Computed values

Calculations on MgCaH₄ [P2₁/m] with DFT (PBE) yield a theoretical width of the largest electronic gap close to EF of 2.357 eV and a theoretical gap between the highest occupied and lowest unoccupied levels of 2.357 eV.

With HSEsol, we obtain for t-ZrO₂ a theoretical width of the largest electronic gap close to EF of 5.619 eV and a theoretical gap between the highest occupied and lowest unoccupied levels of 5.619 eV. Experiment gives ZrO2 (P42/nmc) a band gap of 5.8 eV (tetragonal).

Calculations on an Au dopant on a Zn site in Zn₂SiO₄ phase II (1/8 substitution) with HSE06@PBE (remark: doubtful) yield a theoretical width of the largest electronic gap close to EF of 1.657 eV. Experimentally, undoped Zn2SiO4 (willemite, R-3) has a band gap of 5.4 eV.

With PW91, we obtain for Te substituting for P (next to 4 In) in In4AlP5 [I-4] (1 in 15) a theoretical width of the largest electronic gap close to EF of 0.951 eV and a theoretical gap between the highest occupied and lowest unoccupied levels of 0.000 eV. Measurements on Al0.2In0.8P (P63mc) find a band gap of 1.8 eV (nanostructure, 300 K, broad cathodoluminescence peak assigned to the shell).

With HSE06@PBE, we obtain for a neutral Ga-on-In antisite defect (next to 1 As and 3 P) in ordered In₀.₆Ga₀.₄P₀.₆As₀.₄ [Cm] (calculated in a cell of 30 atoms) a theoretical width of the largest electronic gap close to EF of 0.755 eV and a theoretical gap between the highest occupied and lowest unoccupied levels of 0.755 eV.

With DFT (LDA), we obtain for a P dopant on an O site (3-fold site) in Mg₂C₂O₃Se₃ [C2] (1/9 substitution) a theoretical width of the largest electronic gap close to EF of 1.461 eV and a theoretical gap between the highest occupied and lowest unoccupied levels of 0.196 eV.

With DFT (r2SCAN), we obtain for Zn₂HgSeTe₂ [Cm] ((101̄0) biaxial strain ε∥ = +4.5%, ordered-cell indexing) a theoretical width of the largest electronic gap close to EF of 0.205 eV and a theoretical gap between the highest occupied and lowest unoccupied levels of 0.205 eV.

Calculations on a Br dopant on a Se site (next to 2 Pt and 1 Se) in PdPtSe₂S₂ [P1̄] (25% Br-doped) with HSE03 yield a theoretical width of the largest electronic gap close to EF of 0.675 eV, a theoretical gap between the highest occupied and lowest unoccupied levels of 0.675 eV, a net spin magnetisation per cell of 1 μB and a maximum local spin moment of 0.383 μB.

With hybrid DFT (HSE06), we obtain for an isolated sheet of BiSbTe₃ (biaxial strain ε∥ = +3%) a theoretical width of the largest electronic gap close to EF of 0.864 eV and a theoretical gap between the highest occupied and lowest unoccupied levels of 0.864 eV.

With SCAN, we obtain for a neutral S-site vacancy (site 2 of 4) in GeSb₂S₄ [R3m] (calculated in a cell of 28 atoms) a theoretical width of the largest electronic gap close to EF of 0.364 eV and a theoretical gap between the highest occupied and lowest unoccupied levels of 0.364 eV.

With HSEsol, we obtain for In₆PAs₅ [Pm] a theoretical width of the largest electronic gap close to EF of 0.425 eV and a theoretical gap between the highest occupied and lowest unoccupied levels of 0.425 eV.

With hybrid DFT (HSE06), we obtain for a neutral N interstitial in β-Ge3N4 [P63/m] (28-atom cell) a theoretical width of the largest electronic gap close to EF of 2.028 eV, a theoretical gap between the highest occupied and lowest unoccupied levels of 2.028 eV, a net spin magnetisation per cell of 1 μB and a maximum local spin moment of 0.357 μB.

Calculations on cotunnite-type BaI₂ with DFT (PBEsol) yield a theoretical width of the largest electronic gap close to EF of 3.414 eV and a theoretical gap between the highest occupied and lowest unoccupied levels of 3.414 eV.

Calculations on an isolated sheet of ZrNCl with DFT (PBEsol) yield a theoretical width of the largest electronic gap close to EF of 1.788 eV and a theoretical gap between the highest occupied and lowest unoccupied levels of 1.788 eV.

Calculations on ordered InGa₀.₅Al₀.₅O₃ [P6̄m2] with DFT (LDA) yield a theoretical width of the largest electronic gap close to EF of 2.046 eV and a theoretical gap between the highest occupied and lowest unoccupied levels of 2.046 eV.

With hybrid DFT (HSE06), we obtain for ordered Hf₀.₂₅Zr₀.₂₅Ti₀.₅O₂ [Pmm2] a theoretical width of the largest electronic gap close to EF of 3.532 eV and a theoretical gap between the highest occupied and lowest unoccupied levels of 3.532 eV.

With hybrid DFT (HSE06), we obtain for a neutral C-site vacancy in PbMgC₂N₄ [C2/m] (calculated in a cell of 32 atoms) a theoretical width of the largest electronic gap close to EF of 1.063 eV and a theoretical gap between the highest occupied and lowest unoccupied levels of 0.000 eV.

Calculations on an In dopant on a Ni site in ZrNiF₆ [Fm3̄m] (1/4 substitution) with PW91 yield a theoretical width of the largest electronic gap close to EF of 1.252 eV and a theoretical gap between the highest occupied and lowest unoccupied levels of 0.000 eV.

Calculations on a neutral Mo-site vacancy in α-MoNa₂O₄ (calculated in a cell of 28 atoms) with hybrid DFT (HSE06) yield a theoretical width of the largest electronic gap close to EF of 3.017 eV, a theoretical gap between the highest occupied and lowest unoccupied levels of 3.017 eV, a net spin magnetisation per cell of 6 μB and a maximum local spin moment of 1.388 μB. Experiment gives undoped MoNa2O4 (Fd-3m) an optical gap of 4.57 eV (absorption edge from [F(R)hv]^2 plot, UV-Vis diffuse reflectance).

With r2SCANh, we obtain for neutral Li at an interstitial site in NaCl-type RbBr (calculated in a cell of 32 atoms) a theoretical width of the largest electronic gap close to EF of 4.996 eV, a theoretical gap between the highest occupied and lowest unoccupied levels of 0.000 eV and a maximum local spin moment of 0.005 μB. In experiments on undoped RbBr (rocksalt, Fm-3m), the band gap is 7.4 eV.

Calculations on a neutral P-on-N antisite defect (site 3 of 3) in AlGa₅N₅P [R3] (calculated in a cell of 24 atoms) with hybrid DFT (HSE06) yield a theoretical width of the largest electronic gap close to EF of 1.853 eV and a theoretical gap between the highest occupied and lowest unoccupied levels of 1.853 eV.

Calculations on a neutral Se-on-S antisite in Zr2SSe3 [Cm] (36-atom cell) with PBE0@PBE yield a theoretical width of the largest electronic gap close to EF of 1.996 eV and a theoretical gap between the highest occupied and lowest unoccupied levels of 1.996 eV.

With hybrid DFT (HSE06), we obtain for a neutral N-site vacancy (site 4 of 4) in ordered Ge₁.₅Si₁.₅N₄ [C2] (calculated in a cell of 28 atoms) a theoretical width of the largest electronic gap close to EF of 1.195 eV, a theoretical gap between the highest occupied and lowest unoccupied levels of 0.832 eV, a net spin magnetisation per cell of 0.998 μB and a maximum local spin moment of 0.244 μB.

With PBE+D3, we obtain for a neutral O-site vacancy (site 2 of 4) in ordered Mg₀.₂₅Zn₀.₇₅O [P3m1] (calculated in a cell of 32 atoms) a theoretical width of the largest electronic gap close to EF of 0.934 eV and a theoretical gap between the highest occupied and lowest unoccupied levels of 0.934 eV. In experiments on Mg0.25Zn0.75O (alloy, P63mc), the band gap is 3.83 eV (film, optical absorption).